DFT results

Calculations on As_Te (site 5 of 5) in SnZr4Se5Te5 in P3m1 (1/15 substitution) with DFT-r2SCAN (remark: doubtful: it includes the strain energy of another functional's geometry) yield a ΔE_sub of 1.30 eV. Calculations on SnZnO3 in R-3c with DFT-r2SCAN yield a m_e* of 0.21 m_e. Calculations on the (11-20) facet of B2NP in R3m (4.4-Å-thick slab) with DFT-PBEsol yield a WF of 5.42 eV. With DFT-PBEsol, we obtain for the (100) surface of InTaO3 in C2/m (9.5 Å film) an average nearest-neighbor distance of 1.978 Å, a film thickness (nucleus to nucleus) of 7.257 Å and a minimum atomic pair distance r_min of 1.808 Å. Calculations on Ga_Te (site 1 of 3) in α-As2Te3 in C2/m (1/18 substitution) with DFT-HSE06 (remark: doubtful: it includes the strain energy of another functional's geometry) yield a ΔE_sub of 1.75 eV. With DFT-HSE06, we obtain for Pb_In in InHgCl in I4/mmm (1/10 substitution) (remark: doubtful: it includes the strain energy of another functional's geometry) a ΔE_sub of 0.52 eV. Calculations on Al5PSb3As in Cm with WC yield a formation energy of -0.28 eV/atom. With DFT-HSE06, we obtain for Sn_Al (site 1 of 4) in Al4Cu5Ni in P3m1 (8.33% Sn doping) a spin polarisation of the electronic states near the Fermi level of -5.48 % and a maximum spin magnetic moment on a single atom of 1.195 μ_B. With DFT-r2SCAN, we obtain for P_Ru in K2NiF4-type RuSr2O4 (1/5 substitution) a cell length a of 3.815 Å, a unit-cell parameter c of 12.71 Å, a mean distance between the dopant and its 6 nearest neighbours of 1.741 Å and a relative variation of the volume per atom of -2.480 %. Calculations on the (1 0 0) facet of TaYO4 in Pmn2_1 (3.5-Å-thick slab) with DFT-HSE06 yield a calculated minimum direct band gap of 5.304 eV. Experiment gives bulk TaYO4 (C2/c) a band gap of 5.0 eV (transmittance). With rVV10, we obtain for a two-dimensional structure of SnFBr in P2_1/m (1 ML) an electron affinity χ of 3.28 eV. With optPBE-vdW, we obtain for SnTe2 in P-3m1 a formation energy of -0.12 eV/atom.